Simulation summary

crystal; symmetry; case; method; remark; result; measured
MoPt₂(001) surface; No. 71; d_slab = 16.5 Å; r2SCAN+rVV10; -; computed electronic band gap 0.00 eV; -
Mo₂SiGe; -; slab model of the (100) surface, about 10 Å thick, with vanadium in place of the outermost molybdenum; DFT-r2SCAN; -; electron work function 4.17 eV; -
Ga2AlSb3; C2221; (110) surface, 5.8 Å film; HSE06@PBE; -; E_vac − E_CBM 3.94 eV; -
W₂S₃Te; No. 164; -; DFT-PBEsol; -; "computed largest E_g near the Fermi energy 0.246 eV; computed energy gap between occupied and unoccupied states 0.246 eV"; -
cuprostibite (Cu₂Sb); -; -; DFT-PBE; -; "unit-cell parameter a 4.035 Å; unit cell dimension c 6.150 Å; mass per unit volume 8.255 g/cc; mean nearest-neighbor separation 2.620 Å; minimum interatomic distance 2.598 Å"; a = 4.001, c = 6.103 Å (295 K, powder XRD), density = 8.42 g/cm³ (cuprostibite, calculated from cell, natural mineral, X-ray)
Sn₃SeTe₂; No. 164; -; DFT (LDA); doubtful: it includes the strain energy of another functional's geometry; formation energy per atom -0.34 eV/atom; -
InTe; No. 194; -; PBEsol+D3; -; computed electronic band gap 0.20 eV; InTe (P63/mmc): band gap = 2.1 eV (film, 1 layer, scanning tunnelling spectroscopy)
Ga₃AsSb₂; No. 156; -; DFT-PBEsol; -; V/N 26.6 Å³/atom; -